Calculated properties

* RbCaAt3 (P63/mmc), on the lattice of CsCaAt3: r2SCAN+D3(BJ)-ATM (remark: without LO-TO splitting) ω_max(Γ) 230 cm^-1
* PbLa₂TiO₆ (R-3): DFT (PBEsol) low-frequency dielectric constant 81
* HfNbP (P-62m): DFT-LDA N(E) within ~0.2 eV of E_F 0.939 states/eV per atom
* 15R-SiC (R3m): revPBE0 (remark: without LO-TO splitting) ω_max(Γ) 956 cm^-1; vs expt.: highest zone-centre phonon = 965 cm⁻¹ (15R, Raman)
* Co₄ZrTaSi₄ (Cmmm), -1.6% equibiaxial strain in (001): MS-B86bl N(E) within ~0.2 eV of E_F 0.395 states/eV per atom, ΔE vs. the undeformed cell 10.10 meV/atom, average in-plane stress (σ_xx + σ_yy)/2 (tensile > 0) -7.901 GPa
* Au2Cu2SnSb (I4mm), +1% biaxial strain in the (001) plane: r2SCAN meta-GGA atomic volume 19 Å³/atom
* BaRh2Zn (C2/m): HSE06 hybrid DFT atomic volume 23 Å³/atom
* GeZr₂C₃ (P3m1): DFT (PBEsol) (remark: without LO-TO splitting) ω_max(Γ) 702 cm^-1
* AgInSn (P6₃mc): AM05 atomic volume 24 Å³/atom
* chalcopyrite AgInSe₂: WC min. optical phonon freq. at Γ (imag. as negative) 16.74 cm^-1
* Mg₂Sb₃As (C2): HSE06 hybrid DFT mean separation ⟨d⟩ between arsenic and its 4 closest neighbors 2.661 Å, mean separation ⟨d⟩ between antimony and its 4 closest neighbors 2.827 Å
* SrCaLa₂Au (P4/mmm): MACE-MPA-0 (machine-learned potential) min. optical phonon freq. at Γ (imag. as negative) 17.09 cm^-1
* MgZnGeSe₄ (I-4): DFT (PBEsol) low-frequency dielectric constant 10
* MgZnGeO₄ (Imma): HSE06 hybrid DFT ΔE_f -2.1 eV per atom
* CaLaPdZn2 (Imm2), +1.2% biaxial strain in the (100) plane: SevenNet-l3i5 (machine-learned potential) atomic volume 23 Å³/atom
* ScGa₂Al₂N₅ (R3m), -0.5% equibiaxial strain in (0001): HSE12 calculated band gap 4.3 eV
* Na2Ti2O5 (C2/m): r2SCAN meta-GGA mean bond length between the Na site and its 3 nearest neighbours 2.300 Å
* Cd₂MnI₅Cl (Cm), uniaxial strain ε = +1.5% along [100]: r2SCAN+rVV10 net spin moment 0.6 Bohr magnetons per atom
* rhombohedral Bi₂Se₃, uniaxial strain ε = +2.4% along [11-20]: r2SCAN+D3(BJ) length of lattice vector c 28.99 Å, mass per unit volume 7.444 g/cm3, average distance from each atom to its closest neighbor 2.892 Å, distance from bismuth to the closest atom in its first coordination shell 2.845 Å, d_max from Bi to its first coordination shell 3.085 Å, average lateral strain -0.810 %; vs expt.: unstrained Bi2Se3 (R-3m): density = 7.51 g/cm³ (298 K); unstrained Bi2Se3 (tetradymite, R-3m): a = 4.139, c = 28.634 Å (single crystal, hexagonal setting, single-crystal XRD)
* Mo₃Pt₂Cu₃ (P-4m2): HSE06 hybrid DFT atomic volume 14 Å³/atom
* CaIn₂P₂ (R-3m): PET-OMAD-S (machine-learned potential) C44 28.85 GPa, ν_H 0.250, longitudinal wave velocity of the polycrystalline aggregate 4.714 km s⁻¹, polycrystalline transverse sound velocity 2.722 km s⁻¹, θ_D^el 311.0 K
* Heusler Co₂MnGa (Fm-3m), -1% equibiaxial strain in (111): N12 atomic volume 11 Å³/atom
* FeSb₂ (I4/mcm): r2SCAN+SOC N(E) within ~0.2 eV of E_F 0.474 states/eV per atom, largest atomic spin magnetic moment 2.803 μB, maximum absolute local orbital moment 0.081 μB
* Pt2Ag3 (Immm): r2SCAN meta-GGA ΔE_f 0.0 eV per atom
* Rb₂I₂BrCl (Cm), superlattice period 1 + 1: DFT (PBEsol) mean high-frequency relative permittivity 3.445, directionally averaged long-wavelength refractive index 1.856
* CsRb₃Ni₂O₄ (Amm2): HSE06 hybrid DFT ΔE_f -1.3 eV per atom
* Be2SSe (P-4m2), at 4.5 GPa: HSE06 hybrid DFT min. optical phonon freq. at Γ (imag. as negative) 191.6 cm^-1
* Ca₂Sn₃ (Immm): MACE-MPA-0 (machine-learned potential) ΔE_f -0.5 eV per atom
* Sn₇C (P-43m): r2SCAN meta-GGA N(E) within ~0.4 eV of E_F 0.322 states/eV per atom, alloy formation energy referenced to the Fd-3m phases of carbon and tin 411.4 meV/atom
* zinc-blende AlN: optB88-vdW atomic volume 11 Å³/atom; vs expt.: AlN (P63mc): volume = 10.43 Å³/atom (diffraction)
* Rn (P6₃/mmc), at a pressure of 3 GPa: optB86b-vdW atomic volume 47 Å³/atom
* CsGaSe₂ (C2/c): DFT (PBEsol) reciprocal of the direction-averaged inverse hole effective mass 1.253 m0, arithmetic mean of the Voigt and Reuss shear moduli 6.87 GPa, E_VRH 17.64 GPa, ν_H 0.284, longitudinal wave velocity of the polycrystalline aggregate 2.249 km s⁻¹, polycrystalline transverse sound velocity 1.236 km s⁻¹